Computed values

NiAs-type barium oxide by HSE06 hybrid DFT → maximum phonon frequency ω_max at Γ (HSE06, no NAC) 436 1/cm, maximum IR mode intensity calculated with HSE06 823 km/mol per formula unit, volume-normalised total infrared band strength at the HSE06 level 33.49 km/mol per Å³, fraction of the total IR intensity in the strongest line (HSE06) 60 %, HSE06 frequency of the most intense IR mode 198 1/cm; vs measured: BaO (Fm-3m): highest zone-centre phonon 146 cm⁻¹ (infrared TO mode)
Rb2Hg3Se2S2 (space group #60) by r2SCAN meta-GGA → formation energy from the elements -0.7 eV per atom
ordered Al2Ge0.5Si0.5Te (space group #156) by HSE06 hybrid DFT → calculated minimum direct band gap 0.59 eV
Be2GeO4 (space group I-4), (110) surface by r2SCAN meta-GGA → surface formation energy 1.4 J/m²
Nb5AlSb2 (space group #140) by r2SCAN+rVV10 → volume per atom 18 Å3/atom
Cu3(BO3)2 (space group P6/m) by r2SCAN+U → calculated Eg 1.6 eV; vs measured: Cu3(BO3)2 (P-1): band gap 2.16 eV
Cs3LuHf2Ge3TeO16 (space group #8) by r2SCANh → calculated Eg 5.0 eV
TiFeRhAl (space group #131) by r2SCAN meta-GGA → highest magnetic moment on any atom 0.34 μB, saturation magnetic polarisation Js 0.00 T, energy gain of the FM state over the most stable alternative spin configuration -152 meV per magnetic atom
magnesium cobaltite (space group #227), temperature: 300 by HSE06 hybrid DFT → HSE06 κph(300 K) along the crystallographic c axis from the Peierls–Boltzmann equation 72.05 W/(m K)
SbAsSe3 (space group #160) by r2SCAN+rVV10 → net magnetization 0.0 μ_B/atom
beryllium hydride (space group #64) by r2SCAN meta-GGA → density 0.63 g cm⁻³, cohesive energy 2.89 eV per atom; vs measured: BeH2 (amorphous): density 0.65 g/cm³ (298 K)
ZrCu6Ga6 (103) (space group #71) by r2SCAN meta-GGA → surface formation energy 1.5 J/m²
Hf2ZrO6 (space group I4/m) by r2SCAN0 (remark: without LO-TO splitting) → top zone-centre optical mode 783 1/cm
Li2CuSb (space group #216), wavelength: 650, thickness: 1000, diameter: 30, bias: 2, gap: HSE06, bands: semilocal by HSE06, with r2SCAN's spin-orbit correction → calculated photodiode band gap 0.78 eV
AlRhO3 (space group #12) by r2SCAN meta-GGA → volume per atom 11 Å3/atom
TaFe6Ge6 (space group #191) by r2SCAN meta-GGA → highest magnetic moment on any atom 2.50 μB, saturation magnetic polarisation Js 0.00 T, absolute DOS spin polarization at EF 0.00 %, energy gain of the FM state over the most stable alternative spin configuration -32 meV per magnetic atom
Ge3Si (space group R-3) by r2SCANh → volume per atom 20 Å3/atom
ScGa3HO5 (space group C2/m) by Boltzmann equation in r2SCAN → r2SCAN BTE coherent share of κ_lat at 300 K 7.54 %, r2SCAN anisotropy ratio (max/min) of the lattice thermal conductivity κL at 300 K 4.6, lattice thermal conductivity along the least conductive direction at 300 K (r2SCAN) 2.39 W/(m K), average frequency-normalised phonon broadening at 300 K at the r2SCAN level 1.9 %, lattice thermal conductivity (κxx + κyy + κzz)/3 at 300 K (r2SCAN, BTE) 5.67 W/(m K)
La2YMg2 (space group I4/mmm), (101) surface by r2SCAN meta-GGA → surface formation energy 0.9 J/m²
InTe (space group Fm-3m), (210) surface by r2SCAN+rVV10 → electron work function 4.4 eV
ordered Rb0.25K0.75HgSbTe2.5Se0.5 (space group #6) by r2SCAN meta-GGA → volume per atom 38 Å3/atom
bismuth oxide (100) (space group #61) by r2SCAN+rVV10 → surface formation energy 0.3 J/m²
BaLa2Si2S2 (space group R-3m) by r2SCAN meta-GGA → G 34 GPa, Young's modulus E 87 GPa
Nb6AuIn (space group #53) by r2SCAN meta-GGA → G 58 GPa, Young's modulus E 158 GPa
Cs3TlCu4Ge4Se12 (space group P4cc), temperature: 300 by Boltzmann equation in PET-MAD, on a structure that the potential relaxed and DFT didn't → Tr(κL)/3 at 300 K (BTE, ML interatomic potential) 0.32 W/(m K), MLIP-BTE lattice thermal conductivity κL in the best-conducting direction at 300 K 0.58 W/(m K), phonon thermal conductivity κph in the direction where it is lowest, from the Boltzmann equation with an ML potential at 300 K 0.19 W/(m K), lattice thermal conductivity anisotropy ratio κ_max/κ_min at 300 K (BTE, machine-learned potential) 3.13, mean lattice contribution to the thermal conductivity at 300 K with all elements monoisotopic (Boltzmann equation, machine-learnt potential) 0.32 W/(m K), mean frequency-normalised phonon linewidth at 300 K from MLIP-based Boltzmann transport 7.58 %
ScTiB4 (space group Pmma), spin-orbit: if heavy by phonons alone in r2SCAN, at 300 K → phonon contribution to the electrical resistivity at 300 K at the r2SCAN level, with any spin-orbit coupling (SOC) correction included 9.42 μΩ-cm, electron mean free path λ at 300 K (r2SCAN, with any SOC correction) 16.1 nm
wurtzite silver iodide by optB86b-vdW → net magnetization 0.0 μ_B/atom
Ti4V5MnFe14Si8 (space group #216) by r2SCAN meta-GGA → volume per atom 11 Å3/atom
LiPdH2 (space group #123) by r2SCAN, harmonic → min. optical phonon freq. at Γ (DFT-r2SCAN, neg. if imag.) -67 1/cm, highest Γ-point phonon frequency without LO-TO splitting (r2SCAN) 1174 1/cm, lowest wavenumber of the cell-doubling phonons calculated with r2SCAN (negative if imaginary) -506 1/cm, frequency of the leading phonon instability in r²SCAN (negative, 0 if no mode is unstable) -506 1/cm, highest lattice vibrational frequency from the r2SCAN meta-GGA 1174 1/cm
RbPt2Cd3 (space group #63) by r2SCAN meta-GGA → net magnetization 0.0 μ_B/atom
Li2Sc2CO2 (space group #166) by DFT (PBEsol) → bulk modulus B0 134 GPa
dititanium carbide (space group #136) by r2SCAN meta-GGA → G 115 GPa, Young's modulus E 289 GPa